Crystal & Space group & Case & Functional & Result & expt. \\
\hline
Pt$_{2}$CoNb & P4/mmm, #123 & - & DFT (r2SCAN) & theoretical band gap in the presence of spin-orbit coupling 0.00 eV & - \\
C12H16AuNS & P-1 & - & r²SCAN+rVV10 & elastic stiffness constant C$_{24}$ 0.5 GPa; elastic stiffness constant C$_{25}$ -2.3 GPa; elastic stiffness constant C$_{26}$ 2.6 GPa; elastic stiffness constant C$_{34}$ -0.9 GPa; elastic stiffness constant C$_{35}$ 9.4 GPa; elastic stiffness constant C$_{36}$ 0.0 GPa & - \\
LiInSn2Cl6 & R3 & - & r²SCAN+rVV10 & principal component of the electric field gradient at the lithium site 0.00 ×10²¹ V/m²; principal component of the electric field gradient at the indium site -0.44 ×10²¹ V/m²; EFG asymmetry parameter η at the In site 0.00; modulus of the indium nuclear quadrupole coupling e²Qq/h 8.29 MHz; highest In NQR frequency 1.38 MHz & - \\
GaMg$_{2}$Ge & Amm2, #38 & - & DFT (r2SCAN) & modulus of the germanium nuclear quadrupole coupling e²Qq/h 8.08 MHz; highest Ge NQR frequency 1.34 MHz & - \\
Rb$_{2}$H$_{2}$P$_{2}$O$_{6}$·2H$_{2}$O & P2$_{1}$/c, #14 & - & r²SCAN shifted to the HSE06 gap & direct-transition absorption onset at α = 1 × 10⁴ cm⁻¹ 6.97 eV; theoretical offset of the absorption onset above the band gap 0.29 eV; direct-transition absorption onset at α = 10 × 10⁴ cm⁻¹ 7.50 eV; α$_{dir}$(589 nm) 0.00 per μm; photovoltaic efficiency limit of a 0.5 μm film from direct optical transitions 0.0 % & - \\
Na3LiTh2Te6 & C2/m & - & r²SCAN+rVV10 & CBM effective mass 0.72 mₑ & - \\
AgPd$_{2}$ & C2/m, #12 & - & DFT (r2SCAN) & nearest-neighbour spacing d(Ag–Ag) 2.77 Å; nearest-neighbour spacing d(Pd–Pd) 2.77 Å & - \\
vlasovite (ZrNa$_{2}$Si$_{4}$O$_{11}$) & C2/c, #15 & - & DFT (r2SCAN) & m*$_{DOS}$ (electrons) 0.63 mₑ; effective DOS N$_{c}$ (T = 300 K) 1.3e+19 cm^-3; energy separation to the next conduction band 0.34 eV; m$_{h}$* 5.6 mₑ; density of states effective mass of holes 5.8 mₑ; N$_{V}$ (300 K) 3.5e+20 cm^-3 & - \\
Zr$_{4}$GeTe$_{4}$ & C2/m, #12 & - & r²SCAN+rVV10 & reflectance at 450 nm 35 %; reflectance at 550 nm 43 %; reflectance at 633 nm 47 %; reflectance at 650 nm 47 % & - \\
Pd$_{4}$ScBa$_{2}$Sb$_{3}$ & P-4m2, #115 & - & DFT (r2SCAN) & imaginary dielectric function ε$_{2}$ (interband only) at 3 eV 8.5; imaginary dielectric function ε$_{2}$ (interband only) at 5 eV 6.9 & - \\
Ni(OH)2 & P-3m1 & - & r²SCAN+U+rVV10 & elastic stiffness constant C$_{11}$ 189 GPa; elastic stiffness constant C$_{12}$ 76.4 GPa; elastic stiffness constant C$_{13}$ 30.3 GPa; elastic stiffness constant C$_{33}$ 80.8 GPa; elastic stiffness constant C$_{44}$ 38.8 GPa; elastic stiffness constant C$_{14}$ -6.0 GPa & - \\
TiAgZn4 & P6/mmm & - & DFT (r2SCAN) & atomic volume 15 Å³ per atom & - \\
BTe & R-3m & - & r²SCAN+rVV10 & principal component of the electric field gradient at the boron site -1.80 ×10²¹ V/m²; EFG asymmetry parameter η at the B site 0.00; modulus of the boron nuclear quadrupole coupling e²Qq/h 1.77 MHz; highest B NQR frequency 0.884 MHz; principal component of the electric field gradient at the tellurium site -33.1 ×10²¹ V/m²; EFG asymmetry parameter η at the Te site 0.00 & - \\
NbAg$_{7}$S$_{6}$ & Pc, #7 & - & DFT (r2SCAN) & Pugh's ductility index (B/G) 2.69; v$_{l}$ 2.71 km/s; sound velocity v$_{T}$ (shear mode) 1.35 km/s; average speed of sound 1.52 km/s; θ$_{Debye}$ 163 K; minimum lattice thermal conductivity κ$_{min}$ 0.39 W/(m K) & - \\
Na$_{3}$C$_{2}$O$_{6}$ & Pnnm, #58 & - & hybrid DFT (HSE06) & theoretical E$_{g}$ (one spin channel) 7.36 eV & - \\
ordered Sr$_{2}$NBr$_{0.8}$Cl$_{0.2}$ & R-3m, #166 & - & DFT (r2SCAN) & E$_{hull}$ 0.0 meV atom⁻¹; cohesive energy of the solid 3.98 eV per atom; ρ 4.46 g/cm³ & - \\
Pt$_{12}$Mn$_{3}$Mg & P4/mmm, #123 & - & DFT (r2SCAN) & net spin moment 0.8 Bohr magnetons per atom & - \\
Rh$_{2}$Zr$_{3}$Y$_{2}$ & C2/m, #12 & - & DFT (r2SCAN) & imaginary dielectric function ε$_{2}$ (interband only) at 0.5 eV 77; imaginary dielectric function ε$_{2}$ (interband only) at 0.75 eV 55; imaginary dielectric function ε$_{2}$ (interband only) at 1 eV 41; imaginary dielectric function ε$_{2}$ (interband only) at 1.25 eV 34; imaginary dielectric function ε$_{2}$ (interband only) at 1.5 eV 26; imaginary dielectric function ε$_{2}$ (interband only) at 2 eV 21 & - \\
NpLa$_{2}$Rb$_{2}$S$_{6}$ & C2/m, #12 & - & hybrid DFT (HSE06) & theoretical smallest direct band-gap energy E$_{g}$,dir 2.81 eV & - \\
Rh$_{2}$FeTi & P4/mmm, #123 & - & DFT (r2SCAN) & average Ti Bader charge 1.51 e; average Fe Bader charge 0.44 e; average Rh Bader charge -0.98 e & - \\
AlIr$_{5}$Mg$_{2}$P$_{2}$ & P4/mbm, #127 & - & DFT (r2SCAN) & Ir 5d projected DOS at the Fermi level (states/eV per Ir atom) 0.27; Al 3p projected DOS at the Fermi level (states/eV per Al atom) 0.20; P 3p projected DOS at the Fermi level (states/eV per P atom) 0.16 & - \\
CuLiO$_{2}$ & C2/m, #12 & - & r²SCAN shifted to the HSE06 gap & theoretical offset of the absorption onset above the band gap 0.50 eV; direct-transition absorption onset at α = 10 × 10⁴ cm⁻¹ 3.18 eV; α$_{dir}$(589 nm) 0.00 per μm; photovoltaic efficiency limit of a 0.5 μm film from direct optical transitions 5.2 % & - \\
C$_{5}$H$_{11}$CuN$_{3}$O$_{3}$ & P-1, #2 & - & r²SCAN+rVV10 & average Cu Bader charge 1.15 e; average C Bader charge 1.03 e; average O Bader charge -1.16 e; average N Bader charge -1.30 e; average H Bader charge 0.10 e & - \\
ordered Hf$_{0.5}$Ti$_{0.5}$Ge$_{2}$ & Amm2, #38 & - & DFT (r2SCAN) & average Hf Bader charge 1.51 e; average Ti Bader charge 1.31 e; average Ge Bader charge -0.71 e & - \\
NiCuS$_{2}$ & Cmc2$_{1}$, #36 & - & hybrid DFT (HSE06) & maximum absolute local magnetic moment on Ni (atomic-sphere integration) 0.93 μB & - \\
NiTa$_{4}$P & I422, #97 & - & DFT (r2SCAN) & Ta 5d projected DOS at the Fermi level (states/eV per Ta atom) 0.55; Ni 3d projected DOS at the Fermi level (states/eV per Ni atom) 0.46; P 3p projected DOS at the Fermi level (states/eV per P atom) 0.053 & - \\
InSn2Se3 & I4/mmm & 119Sn Mössbauer spectrum & r²SCAN+rVV10 & tin isomer shift referenced to SnO$_{2}$ or CaSnO$_{3}$ 3.65 mm/s; electric quadrupole splitting at the tin nucleus -0.06 mm/s; principal component of the electric field gradient at the tin site 0.72 ×10²¹ V/m²; EFG asymmetry parameter η at the Sn site 0.00 & - \\
VPO4 & Cc & - & hybrid DFT (HSE06) & maximum absolute local magnetic moment on V (atomic-sphere integration) 1.59 μB & VPO4 (Cmcm): ordered moment = 0.8 μB (for V, 2 K, neutron powder diffraction) \\
Sr2MnNbO6 & I4/mmm & - & r²SCAN+U & CBM effective mass 0.54 mₑ & - \\
K2Np3SnS8 & R3m & - & r²SCAN+rVV10 & net spin moment 0.0 Bohr magnetons per atom & - \\
SnAl$_{4}$Ag$_{3}$La$_{2}$ & P-4m2, #115 & - & DFT (r2SCAN) & spectral width of the hyperbolic regime 0.00 eV; average interband ε₂ between 800 and 2500 nm 26 & - \\
La3Rh4Si4 & I-43m & - & DFT (r2SCAN) & La 5d projected DOS at the Fermi level (states/eV per La atom) 1.19; La 4f projected DOS at the Fermi level (states/eV per La atom) 0.093; Rh 4d projected DOS at the Fermi level (states/eV per Rh atom) 0.98; Si 3p projected DOS at the Fermi level (states/eV per Si atom) 0.42 & - \\